Computed values

HfNbS4, sheet | DFT (r2SCAN) | electronic density of states near the Fermi level (within about 0.2 eV) 0.368 states/eV per atom
KZn2Ga (F-43m, #216) | DFT (PBEsol) | lowest zone-center optical phonon frequency (negative if imaginary) 73.06 cm^-1
tetragonal ZrO2, +2% uniaxial strain along [001] | PW91 | volume per atom 11.7 Å3/atom [measured: unstrained ZrO2 (P42/nmc): volume = 11.16 Å³/atom (diffraction)]
In2AlN3 (Cmc21) | DFT (PBEsol) | volume per atom 13.6 Å3/atom
NbTe4 (P4/mcc) | DFT (LDA) | formation enthalpy -0.30 eV atom⁻¹
BN (P63/mmc), started as NiAs type | GW (G0W0 from PBEsol) | calculated band gap E_g 2.09 eV [measured: BN (phase not stated): band gap = 6.0 eV (indirect)]
TiMoCo2Al4 (Pmm2, #25) | MACE-MPA-0 (machine-learned potential) | volume per atom 14.1 Å3/atom
Pt2NiAg2Cu7 (Pmm2, #25) | DFT (LDA) | electronic density of states near the Fermi level (within about 0.4 eV) 0.461 states/eV per atom
Cd3Al (P4/mmm) | DFT (LDA) | volume per atom 19.6 Å3/atom
AlB2-type HfB2, +1.6% uniaxial strain along [0001] | DFT (r2SCAN) (remark: without LO-TO splitting) | maximum zone-center phonon frequency (no LO-TO splitting) 833 cm^-1
Zr2TiSiO8 (Cmmm), -1% uniaxial strain along [100] | DFT (r2SCAN) | m_h* (harmonic average over directions) 1.946 mₑ | E(ε) − E(0) 1.308 meV per atom | σ (uniaxial, tension positive) -3.850 GPa
B2NP (R3m, #160) | GFN1-xTB (tight binding) | bulk modulus K 214 GPa
NbMoN2 (P-3m1, #164), +1.5% biaxial strain in the (0001) plane | DFT (PBEsol) | lattice strain perpendicular to the (0001) planes -0.992 %
BaMn2As2 (I4/mmm, #139) | DFT (PBE) (remark: not the ground state) | electronic density of states near the Fermi level (within about 0.2 eV) 0.718 states/eV per atom | degree of spin polarisation around E_F -18.27 % | largest on-site spin moment 2.067 Bohr magnetons [measured: ordered moment = 3.9 μB (ThCr2Si2 type, for Mn)]
LiLaCdSb2 (Pmmm) | PET-OMat-S (machine-learned potential) | bulk modulus K 40 GPa
WZ InP, -1.6% uniaxial strain along [1-100] | GFN1-xTB (tight binding) | E(ε) − E(0) 1.570 meV per atom | σ (uniaxial, tension positive) -1.174 GPa